We ran rev-vdW-DF2 on MgCdI4 (P2/m) and found that its calculated smallest direct gap is 1.929 eV. When a two-dimensional crystal of LaAt3 (Cmcm) (2-layer) is calculated with HSE06+D3(BJ), the calculated smallest direct gap is 2.381 eV and the hole mass (harmonic mean over directions) is 0.373 m_e. When ScAl5N6 (P31m) is calculated with HISS, the calculated smallest direct gap is 5.949 eV. When a two-dimensional crystal of YPSe4 (P-1) (thickness 1 layer) is calculated with HSE06+D3(BJ), the calculated smallest direct gap is 2.491 eV and the hole mass (harmonic mean over directions) is 1.085 m_e. When Ba2MgS2I2 (I4/mmm) is calculated with HISS, the calculated smallest direct gap is 4.083 eV. When a (010)-oriented CdZn3S4 surface (Cm) (film thickness 5.8 Å) is calculated with hybrid DFT (HSE06), the calculated smallest direct gap is 3.516 eV. Experimentally, Cd0.25Zn0.75S (alloy, P63mc) has a band gap of 3.2 eV (film, optical absorption). When the (110) surface of zinc-blende CdSe (F-43m) (10.8 Å film) is calculated with DFT (PBEsol), the calculated smallest direct gap is 1.208 eV. Measurements on bulk CdSe (zincblende, F-43m) find a band gap of 1.7 eV (300 K). We ran sX-LDA on OsAl2 (I4/mmm) and found that its calculated smallest direct gap is 1.252 eV. We ran optB88-vdW on the (010) surface of LiC2HO2 (P-1) (9.4 Å film) and found that its calculated smallest direct gap is 3.055 eV. We ran DFT (r2SCAN) on the (001) surface of rutile-type PdF2 (P42/mnm) (3.5 Å film) and found that its calculated smallest direct gap is 0.228 eV. We ran rMGGAC on a (010)-oriented lithium sulfide surface (Pnma) (film thickness 9.4 Å) and found that its calculated smallest direct gap is 4.203 eV. When RbSnCl2I (P2_1/m) is calculated with r2SCAN+D3(BJ)-ATM, the calculated smallest direct gap is 2.360 eV. We ran DFT (r2SCAN) on a (11-20)-oriented CsAgTeCl6 surface (P312) (film thickness 6.9 Å) and found that its calculated smallest direct gap is 2.372 eV. When a (110)-oriented NaO2Cl surface (C2/c) (film thickness 12.9 Å) is calculated with TASK, the calculated smallest direct gap is 3.657 eV. We ran HISS on a (110)-oriented Al2SiTe surface (I-42d) (film thickness 10.5 Å) and found that its calculated smallest direct gap is 1.443 eV. We ran hybrid DFT (HSE06) on the (010) surface of InGa2PSb2 (Cm) (4.2 Å film) and found that its calculated smallest direct gap is 2.047 eV. We ran N12-SX on a (010)-oriented KNaC2 surface (Pnma) (film thickness 13.6 Å) and found that its calculated smallest direct gap is 4.419 eV. When germanium monosulfide (P3m1) is calculated with DFT (LDA), the calculated smallest direct gap is 1.266 eV. In the lab, GeS (Pnma) shows a smallest direct gap of 1.59 eV (single crystal, 295 K, photoreflectance). When the (001) surface of scheelite-type CaMoO4 (I41/a) (11.3 Å film) is calculated with DFT (LDA), the calculated smallest direct gap is 3.253 eV. In the lab, bulk CaMoO4 (tetragonal scheelite, I41/a) shows a band gap of 4.5 eV (single crystal, optical absorption). When a (100)-oriented FrRb2TaTe4 surface (I-42m) (film thickness 8.7 Å) is calculated with DFT (r2SCAN), the calculated smallest direct gap is 1.715 eV. When a film, in (001) orientation, of Tl2ZrBr6 (thickness ≈ 12 Å, indices referred to the ordered cell, I substituted for the outermost Br) is calculated with GW (G0W0@PBE), the calculated smallest direct gap is 4.404 eV. We ran DFT (r2SCAN) on a two-dimensional crystal of ScSb3Se4Te2 (Cm) (2-layer) and found that its calculated smallest direct gap is 0.361 eV. When YInSe3 (R3m) is calculated with HSE06+D3(BJ), the calculated smallest direct gap is 1.528 eV. We ran HSE12s on hexagonal diamond silicon and found that its calculated smallest direct gap is 1.680 eV. When Si (Fd-3m) is measured, the smallest direct gap is 3.4 eV (298 K, at Γ).